First-principles data

In2GaSb3 (#8), Te on the Sb site (next to 2 Ga and 2 In), 1 in 15; PBEsol (remark: doubtful); substitution energy E_sub -0.1 eV
LiPd2Sb (Fm-3m), (110) surface, 11.3 Å film; PBE; E_vac − E_F 4.2 eV
LiAgCl2 (#31), under +0.5% of biaxial strain in the (001) plane; PBE; theoretical largest eigenvalue gap in the neighborhood of the Fermi level 2.392 eV; theoretical highest occupied to lowest unoccupied eigenvalue gap 2.392 eV
L12 Fe3Pt (Pm-3m); WC; magnetization M 2.0 μB per atom [experiment: saturation moment per atom 2.2 μB (Cu3Au (L1_2) type, ordered, extrapolated to 0 K, magnetization)]
LiFeP (#129), neutral vacant P site, 24-atom cell; PBE; density of states N(E) averaged over approximately E_F ± 0.4 eV 0.501 states/eV per atom; spin polarisation near the Fermi level -27.75 %; net spin magnetisation per cell 5.571 μB; largest on-site spin moment 1.651 μB
TiNiSi2 (Pmn21), (100) surface, 3.8 Å film; PBE; nearest-neighbor distance averaged over all atoms 2.380 Å; film thickness t from the outermost nuclear positions 2.289 Å; smallest interatomic separation 2.292 Å
ordered Ge1.5Si1.5N4 (#44); PBE0@PBE; theoretical largest eigenvalue gap in the neighborhood of the Fermi level 3.960 eV; theoretical highest occupied to lowest unoccupied eigenvalue gap 3.960 eV
(10-10)-oriented wurtzite CdTe surface, 8.1 Å film; r²SCAN; surface energy σ 0.2 J/m^2
Hf3CN2 (P6322), (10-10) surface, 9.4 Å film; PBEsol; E_vac − E_F 3.8 eV
BiSeI (Pnma); MS2; average volume per atom 34 Å3/atom [experiment: volume 32.34 Å³/atom (293 K, diffraction)]
alpha-quartz SiO2, N on the O site, 1 in 18; PBE+D3; net spin magnetisation per cell 1 μB; largest on-site spin moment 0.716 μB
Sn2SSe3 (Pm), sheet, 1 layer; PET-MAD-S 1.6+D3(BJ) (machine-learned potential); heat of formation -0.4 eV atom⁻¹